Calculated properties

Within RPBE, TiSr<sub>2</sub>N<sub>2</sub>Br<sub>2</sub> [I4/mmm, tetragonal] is found to have a calculated minimum direct band gap of 0.487 eV. t-HfO<sub>2</sub> (ε<sub>biax</sub> = +1.5% in the (001) plane) was studied in AM05, where its calculated minimum direct band gap equals 4.400 eV. As measured, unstrained HfO2 (phase not stated) has a smallest direct gap of 5.9 eV. GeBi<sub>4</sub>Te<sub>7</sub> [P-3m1, trigonal] (at p = 1 GPa) was studied in rev-vdW-DF2, where its calculated minimum direct band gap equals 0.352 eV. Measurements on GeBi4Te7 (P-3m1) at ambient pressure find a band gap of 0.21 eV (electrical resistivity). Within r²SCAN, Zn<sub>5</sub>CdO<sub>6</sub> [P3m1, trigonal] is found to have a calculated minimum direct band gap of 0.605 eV. Mg<sub>2</sub>CaN<sub>2</sub> [P-3m1, trigonal] was studied in PBEsol, where its calculated minimum direct band gap equals 1.971 eV. In the lab, it shows a band gap of 3.2 eV (trigonal P-3m1, powder, 300 K, diffuse reflectance). Within AM05, defect chalcopyrite Ga<sub>2</sub>ZnS<sub>4</sub> is found to have a calculated minimum direct band gap of 2.424 eV. CdZnSe2 [P3m1] was studied in HSE06@PBE, where its calculated minimum direct band gap equals 1.447 eV. Measurements on CdZnSe2 (alloy, F-43m) find a band gap of 2.1 eV (experimental value quoted from Adachi's 2009 compilation). CdMgSSe [Pmm2, orthorhombic] was studied in HSE06@PBE, where its calculated minimum direct band gap equals 2.562 eV. AlGaInP<sub>3</sub> [P3m1, trigonal] (ε<sub>biax</sub> = +1% in the (10-10) plane) was studied in PBE, where its calculated minimum direct band gap equals 1.193 eV. Al<sub>4</sub>ScYN<sub>6</sub> [Cm, monoclinic] was studied in r²SCAN, where its calculated minimum direct band gap equals 2.133 eV. SnGe<sub>5</sub>N<sub>8</sub> [F-43m, cubic] (uniaxial [001] strain of +1.6%) was studied in HSE06@PBE, where its calculated minimum direct band gap equals 2.457 eV. Within PBE+D3(BJ), Ga<sub>4</sub>Se<sub>3</sub>S [P3m1, trigonal] (ε<sub>biax</sub> = +1% in the (0001) plane) is found to have a calculated minimum direct band gap of 0.696 eV. BaGeMoO<sub>6</sub> [P312, trigonal] was studied in revPBE, where its calculated minimum direct band gap equals 1.721 eV. Within PBE, TiZr<sub>2</sub>HfO<sub>8</sub> [Pm, monoclinic] (uniaxial [001] strain of -0.5%) is found to have a calculated minimum direct band gap of 3.673 eV. B1 BaTe (uniaxial [001] strain of +2.4%) was studied in WC, where its calculated minimum direct band gap equals 1.819 eV. Y2BiSbO7 [Imma] was studied in BLYP, where its calculated minimum direct band gap equals 2.848 eV. B1 NaBr (ε<sub>biax</sub> = -0.75% in the (111) plane) was studied in HSE06, where its calculated minimum direct band gap equals 5.204 eV. In the lab, unstrained NaBr (Fm-3m) shows a band gap of 7.7 eV (single crystal). Within PBEsol0, Lu<sub>2</sub>BiLaO<sub>6</sub> [P-3m1, trigonal] is found to have a calculated minimum direct band gap of 3.752 eV. A sheet of Ge2TeSe (+1% uniaxial strain along a shortest lattice vector) was studied in HSE06@PBE, where its calculated minimum direct band gap equals 1.219 eV. Within HSE06, InCuCl<sub>4</sub> [Cmmm, orthorhombic] (at p = 6 GPa) is found to have a calculated minimum direct band gap of 1.846 eV. rock-salt MgO was studied in GW (G0W0 from PBEsol), where its calculated minimum direct band gap equals 7.236 eV. In experiments on MgO (Fm-3m), the band gap is 7.7 eV (direct, optical). A sheet of InSbS3 was studied in GLLB-SC, where its calculated minimum direct band gap equals 2.262 eV. AuSbSSe [R3m, rhombohedral] was studied in HSE06@PBE, where its calculated minimum direct band gap equals 2.173 eV. Within PBEsol, Al<sub>4</sub>P<sub>3</sub>As [R3m, rhombohedral] (uniaxial [11-20] strain of +1%) is found to have a calculated minimum direct band gap of 2.074 eV.